compound; space group; system; functional; remark; result; expt.
ZnBeTe2; P3m1; -0.75% biaxial strain in the (0001) plane; GGA-PBEsol; -; "lowest optical phonon frequency at Γ (imaginary shown as negative) 50.76 1/cm; direction-averaged lattice contribution to the thermal conductivity at 300 K 21.21 W/mK; 300 K lattice thermal conductivity (LTC) transverse to the c axis 23.08 W/mK; lattice thermal conductivity parallel to c (300 K) 17.46 W/mK; directionally averaged lattice thermal conductivity at 300 K without isotope scattering 23.29 W/mK"; -
Rb2CaI3Cl; Immm; -; DFT-LDA; -; computed smallest direct gap 3.834 eV; -
Co4Rh5Ir; Cmmm; -; r²SCAN; "not the ground state; doubtful"; volume per atom 13.0 Å^3/atom; -
rock-salt CdS; Fm-3m; -0.5% uniaxial strain along [111]; PBEsol on HSE06 bands + spin-orbit coupling; -; "300 K electron mobility averaged over x, y and z 198.9 cm2/V·s; μe along the stress axis at 300 K 199.3 cm2/V·s; mean electron mobility transverse to the applied stress at 300 K 198.7 cm2/V·s"; CdS (P63mc): electron mobility 300 cm²/(V s) (1.4e+17 carriers per cm³, 300 K, Hall mobility, d.c. Hall effect)
NiIrSb; P4/nmm; -; GGA-PBEsol; -; ρλ along the c-axis 43.19 10⁻¹⁶ Ω m²; -
InCo5; P-62m; -; SevenNet-0 (machine-learned potential); -; "elastic tensor component C44 55.82 GPa; VRH Poisson's ratio 0.338; speed of sound (longitudinal, polycrystalline) 4.302 km s⁻¹; vt (polycrystal) 2.127 km s⁻¹; elastic Debye temperature θD 306.0 K"; -
ZnMoBa2N; P4/mmm; -; HISS; doubtful; volume per atom 27.5 Å^3/atom; -
Pb3ZnSeTe3; Cm; on the lattice of Cd3ZnSeTe3; HSEsol; -; computed energy band gap 0.72 eV; -
magnesium germanium nitride; R-3m; -; GGA-PBEsol; -; "harmonic average of the effective mass of holes over crystal directions 0.693 mₑ; GH 153.5 GPa; Hill-averaged Young's modulus 366.6 GPa; elastic tensor component C11 458.9 GPa; elastic tensor component C12 116.7 GPa"; -
NiRuMo2; Pmm2; -; GGA-PBEsol; -; formation energy from the elements 0.02 eV per atom; -
AlGa3BAs5; R3m; -; r²SCAN+SOC; -; computed smallest direct gap 0.183 eV; -
AgMgCsTe2; I-4m2; -; DFT-LDA; -; effective mass of electrons 0.16 mₑ; -
Hf3GeC; Cmcm; -; MACE-MPA-0 (machine-learned potential); -; lowest optical phonon frequency at Γ (imaginary shown as negative) 79.67 1/cm; -
Na4SiCN4; C2/m; -; PET-MAD-S 1.6 (machine-learned potential); -; volume per atom 14.5 Å^3/atom; -
AgCu2I4; P-42m; +2.4% biaxial strain in the (001) plane; HSE; -; volume per atom 33.6 Å^3/atom; -
cubic MoBaO3; -; +3.6% biaxial strain in the (001) plane; r²SCAN; -; "calculated density 6.763 g/cm3; nearest-neighbor distance averaged over all atoms 2.201 Å; smallest first-neighbour distance of oxygen 1.973 Å; largest O–ligand distance in the first coordination shell 2.092 Å; (001) out-of-plane strain -2.312 %"; unstrained MoBaO3 (cubic perovskite, Pm-3m): density 7.08 g/cm³ (theoretical density)
RuLaCa2O6; P-1; -; DFT-LDA; not the ground state; largest atomic spin magnetic moment 1.910 Bohr magnetons; -
Cr3Si-type V3As; -; -; SevenNet-0 (machine-learned potential); -; lowest optical phonon frequency at Γ (imaginary shown as negative) 113.7 1/cm; -
InGaAl2N4; P-42m; -; MN15; -; computed energy band gap 4.82 eV; -
B3AlP3As; Amm2; at 1.5 GPa; HSE; -; volume per atom 14.1 Å^3/atom; -
Ba3La3YO9; R3; -; r²SCAN; -; "calculated density 5.747 g/cm3; nearest-neighbor distance averaged over all atoms 2.384 Å; a-axis lattice constant 6.287 Å; unit cell dimension c 26.88 Å; mean separation ⟨d⟩ between yttrium and its 6 closest neighbors 2.324 Å; mean separation ⟨d⟩ between lanthanum and its 6 closest neighbors 2.445 Å"; -
Bi3GaHf2; P-4m2; -; MS1; doubtful: it includes the strain energy of another functional's geometry; formation energy from the elements -0.22 eV per atom; -
Al2TiSi; Cmcm; -; HSE; -; N(E) within ~0.2 eV of EF 0.257 states/eV per atom; -
InNiO2; C2/m; -; vdW-DF-cx; -; "N(E) within ~0.4 eV of EF 0.571 states/eV per atom; spin polarization ratio near the Fermi energy 49.69 %; largest atomic spin magnetic moment 0.666 Bohr magnetons"; -
rubidium dichloroiodide; R-3m; -; DFT-LDA; -; elastic Debye temperature θD 152.6 K; -
orthorhombic bismuth metasilicate; Cmc21; +2.4% shear strain between [001] and [010]; GGA-PBEsol; -; "strain-induced change in total energy 1.278 meV/atom; σ_shear 1.232 GPa"; -
Pt2Sc3Mg3; P-62m; -; DFT-LDA; -; volume per atom 19.4 Å^3/atom; -
strontium thioaluminate; I422; +1.6% biaxial strain in the (110) plane, other dimensions held; r²SCAN; without LO-TO splitting; highest-frequency Γ mode without LO–TO splitting 504 1/cm; -
CuBaBSe3; C2/m; -; r²SCAN; -; volume per atom 25.1 Å^3/atom; -
AgCuBaO2; C2/c; -; GGA-PBEsol; -; formation energy from the elements -1.28 eV per atom; -
VNO2F6; Cmmm; at 2 GPa; r²SCAN+D3(BJ); without LO-TO splitting; highest-frequency Γ mode without LO–TO splitting 2458 1/cm; -
Nb2Ta2CN; P3m1; -; MS-PBEl; -; volume per atom 13.7 Å^3/atom; -